First-principles data

- HfMnBi₂S₆ (No. 14): r2SCAN+rVV10 formation energy -0.96 eV/atom
- GaFe₃Ti₃Ge₂ (No. 189): r2SCAN meta-GGA largest atomic moment 2.34 μB, magnetisation 0.00 T, size of the spin polarisation at Fermi level 0.00 %, lead of parallel spins over the best other order -86 meV per magnetic atom
- OsSe₆ (No. 164): r2SCAN+rVV10 formation energy 0.16 eV/atom
- Al₄PdRhFe₂ (No. 166), double counting: fixed, bands: pbesol, kelvin: 600: PBEsol+DMFT at 600 K with a fixed double counting magnetic ions' share of the states at the poorer edge of the gap by DMFT, taken as 0 if there is no gap or a wide band sets it 0.00 %
- PtHg (P4/n): a Pourbaix diagram (r2SCAN, with tabulated energies of ions and oxides) share of its atoms other than O and H that dissolve or leave as gas at pH 1 and 0.8 V 0.00 %, volume of the solids with oxygen that it turns into at pH 1 and 0.8 V, over its own 0.0, driving force to decompose in water at pH 1 and 0.8 V 0.11 eV per atom
- Al₄Co₂Mn₂B (No. 123): r2SCAN meta-GGA largest atomic moment 2.55 μB, magnetisation 0.49 T, size of the spin polarisation at Fermi level 25 %, lead of parallel spins over the best other order 28 meV per magnetic atom
- In₄NiC₂ (No. 147): r2SCAN meta-GGA density 6.71 g/cm³, energy above competing phases 33 meV/atom, cohesive energy 4.26 eV/atom, states at Fermi level 0.27 per eV per atom
- IrGa₂O₅ (No. 2): r2SCAN meta-GGA density 7.58 g/cm³, energy above competing phases 141 meV/atom, cohesive energy 4.89 eV/atom